DFT results

- Ta3Mo (space group P4/mmm): r2SCAN+D3(BJ)-ATM+SOC average volume per atom 17.2 Å³/atom
- SrZnO2 (space group P3121, #152): HSE06 average volume per atom 15.3 Å³/atom [experimental value: SrZnO2 (Pnma): volume = 13.90 Å³/atom (diffraction)]
- Ga5AlN4Sb2 (space group P3m1): r2SCAN average volume per atom 16.7 Å³/atom
- In3Ge (space group I4/mmm, #139): optB88-vdW average volume per atom 26.2 Å³/atom